Q: What does r2SCAN meta-GGA give for Hf4In2CP (space group P-3m1)?
A: The resistivity–mean free path product along the worst axis is 39.9 ×10⁻¹⁶ Ω m².

Task: estimate the r2SCAN+U shifted to the HSE06 gap result for VMn2F6 (space group P42/mnm).
Answer: E_onset (direct absorption, α = 1/μm) 4.67 eV, theoretical absorption threshold measured from the band-gap energy 1.63 eV, E_onset (direct absorption, α = 10/μm) 8.07 eV, linear absorption coefficient (direct transitions, 589 nm) 0.00 per μm and ideal solar cell efficiency for a 0.5 μm thick absorber with direct absorption only 0.1 %

Task: estimate the r2SCAN+rVV10 result for Sr3Ba3As4P2 (space group P-62m).
Answer: density of states effective mass for electrons 0.40 mₑ, effective conduction band density of states (300 K) 6.3e+18 per cm³, energy separation to the next conduction band 0.52 eV, effective hole mass 0.97 mₑ, hole density-of-states effective mass 1.6 mₑ and hole effective density of states (Nv) at 300 K 4.8e+19 per cm³

Task: estimate the r2SCAN meta-GGA result for SnFe3Mg2 (space group R-3m).
Answer: magnetization M 0.00 μB/atom

Task: estimate the r2SCAN meta-GGA result for Mn2NiSi (space group I-4m2).
Answer: EFG V_zz (Ni) 1.49 ×10²¹ V/m², (V_xx − V_yy)/V_zz at the Ni site 0.00, magnitude of C_Q(Ni) 5.86 MHz, position of the highest-frequency peak in the nickel NQR spectrum 2.93 MHz, EFG V_zz (Si) 0.92 ×10²¹ V/m² and (V_xx − V_yy)/V_zz at the Si site 0.00

Task: estimate the r2SCAN+rVV10 result for Si5H8Cl4 (space group I-4).
Answer: VB1–VB2 splitting 0.00 eV

Q: What does r2SCAN meta-GGA give for BeLi4Cl6 (space group Cc)?
A: The conduction-band effective mass is 0.53 mₑ.

Task: estimate the r2SCAN meta-GGA result for GaMg4Ba (space group Pmma).
Answer: average Bader volume per Ba atom 32.8 Å3, average Bader volume per Mg atom 19.1 Å3 and average Bader volume per Ga atom 54.8 Å3

Task: estimate the r2SCAN meta-GGA result for Mg3Pt3In2 (space group P63/mcm).
Answer: enthalpy of formation -0.63 eV atom⁻¹

Task: estimate the r2SCAN+rVV10 result for C8H12N2NiO4S (space group Pmc21).
Answer: valence band edge splitting ΔE_v between spin channels 0.16 eV and spin splitting between the conduction band edges 0.83 eV

Task: estimate the r2SCAN meta-GGA result for CuPt6Ir (space group I4/mmm).
Answer: modulus of rigidity (G) 86.1 GPa, Young modulus 233 GPa, Poisson coefficient 0.36, theoretical density 20.1 g/cm3, K 268 GPa and Ranganathan–Ostoja-Starzewski anisotropy index 0.47

Q: What does r2SCAN+rVV10 give for AlS (space group C2/m)?
A: The atomic volume is 22.4 Å3/atom.

Task: estimate the r2SCAN+U result for olivine manganese orthogermanate.
Answer: bulk modulus B 121 GPa
When Mn2GeO4 (Pnma) is measured, the bulk modulus is 123 GPa (olivine, powder, 300 K, high-pressure synchrotron x-ray diffraction).

Task: estimate the r2SCAN meta-GGA result for Fe2ScLaGe2C (space group Cm).
Answer: magnitude of C_Q(Sc) 10.3 MHz, position of the highest-frequency peak in the scandium NQR spectrum 2.18 MHz, EFG V_zz (C) -2.39 ×10²¹ V/m² and (V_xx − V_yy)/V_zz at the C site 0.32

Q: What does r2SCAN+U give for Ni2VBO6 (space group Pnma)?
A: The nearest-neighbour bond length d(B–O) is 1.43 Å, the nearest-neighbour bond length d(V–O) is 1.69 Å and the nearest-neighbour bond length d(Ni–O) is 1.99 Å.

Q: What does r2SCAN meta-GGA give for Al8Ni4Hf (space group I4/mmm)?
A: The N(E_F) with SOC is 0.43 per eV per atom and the cohesive energy including spin-orbit coupling is 4.65 eV atom⁻¹.

Task: estimate the r2SCAN+U result for β-nickel pyroarsenate.
Answer: EFG V_zz (Ni) 0.88 ×10²¹ V/m², (V_xx − V_yy)/V_zz at the Ni site 0.37, magnitude of C_Q(Ni) 3.46 MHz, position of the highest-frequency peak in the nickel NQR spectrum 1.77 MHz, EFG V_zz (As) 15.7 ×10²¹ V/m² and (V_xx − V_yy)/V_zz at the As site 0.11

Task: estimate the r2SCAN meta-GGA result for ScCaGe2 (space group Amm2).
Answer: theoretical band-gap energy 0.00 eV

Q: What does r2SCAN meta-GGA give for cobalt monosulfide (CoS) (space group P4/m)?
A: The electron mass m* in the basal (ab) plane is 21 mₑ and the electron effective mass along the c axis is 4.6 mₑ.

Task: estimate the r2SCAN+rVV10 result for Bi2TlNaCs2 (space group Ibam).
Answer: enthalpy of formation -0.47 eV atom⁻¹

Task: estimate the r2SCAN meta-GGA result for Np3RbCs2O12 (space group R-3m).
Answer: electron mass m* in the basal (ab) plane 37 mₑ

Task: estimate the r2SCAN meta-GGA result for RhMnGe (space group Pnma).
Answer: n(Mn 3d) per atom summed over filled states 5.5, manganese 3d band centre (filled states only, Fermi level at zero) -3.16 eV, n(Rh 4d) per atom summed over filled states 8.4, rhodium 4d band centre (filled states only, Fermi level at zero) -3.07 eV, n(Ge 4s) per atom summed over filled states 1.4 and germanium 4s band centre (filled states only, Fermi level at zero) -9.74 eV

Q: What does r2SCAN+rVV10 give for PdBa2P2 (space group C2/m)?
A: The ε_2^inter(0.5 eV) is 18, the ε_2^inter(0.75 eV) is 11, the ε_2^inter(1 eV) is 14, the ε_2^inter(1.25 eV) is 7.0, the ε_2^inter(1.5 eV) is 7.7 and the ε_2^inter(2 eV) is 8.0.

Task: estimate the r2SCAN meta-GGA result for Na2UO6Te (space group R3).
Answer: atomic volume 14.0 Å3/atom

Q: What does r2SCAN meta-GGA give for copper diphosphide (CuP2) (space group P21/c)?
A: The stiffness matrix element C46 is -14.0 GPa.

Task: estimate the r2SCAN meta-GGA result for PtIr6W5 (space group Immm).
Answer: CIELAB lightness 83, CIE 1976 a* coordinate -1, colour coordinate b* 3 and CIE 1976 a,b chroma 3

Q: What does r2SCAN meta-GGA give for BaSiN2 (space group Cmce)?
A: The hole mass along the a-axis is 0.67 mₑ, the hole mass parallel to the c-axis is 0.72 mₑ and the m*_h,b is 5.5 mₑ.

Q: What does r2SCAN meta-GGA give for Ga2PtMg8 (space group C2/m)?
A: The plasma frequency is 4.90 eV, the Fermi-surface rms average of v_F is 8.01 ×10⁵ m/s, the ρλ is 17.4 ×10⁻¹⁶ Ω m², the smallest intraband plasma frequency is 4.39 eV, the largest principal plasma frequency is 5.33 eV and the ρ × λ (best axis) is 15.1 ×10⁻¹⁶ Ω m².

Q: What does r2SCAN+U give for orthorhombic TiSmO3?
A: The density of states effective mass for electrons is 1.9 mₑ, the effective conduction band density of states (300 K) is 6.5e+19 per cm³, the energy offset of the next same-spin conduction band is 0.22 eV, the separation between the spin-up and spin-down conduction band minima is 0.51 eV, the effective hole mass is 8.8 mₑ and the hole density-of-states effective mass is 11 mₑ.

Task: estimate the r2SCAN meta-GGA result for Cr2GaNaO8 (space group C2/m).
Answer: modulus of rigidity (G) 30.5 GPa, Young modulus 74.6 GPa, Poisson coefficient 0.22, theoretical density 3.43 g/cm3, K 36.8 GPa and Ranganathan–Ostoja-Starzewski anisotropy index 1.6

Task: estimate the r2SCAN meta-GGA result for PaAg5S5 (space group C2/m).
Answer: average Bader volume per Ag atom 18.6 Å3, average Bader volume per Pa atom 18.5 Å3 and average Bader volume per S atom 22.7 Å3

Task: estimate the r2SCAN+U+rVV10 result for TlMgVCl6 (space group C2/c).
Answer: EFG V_zz (Tl) -5.99 ×10²¹ V/m², (V_xx − V_yy)/V_zz at the Tl site 0.20, EFG V_zz (Mg) 0.199 ×10²¹ V/m², (V_xx − V_yy)/V_zz at the Mg site 0.58, magnitude of C_Q(Mg) 0.957 MHz and position of the highest-frequency peak in the magnesium NQR spectrum 0.271 MHz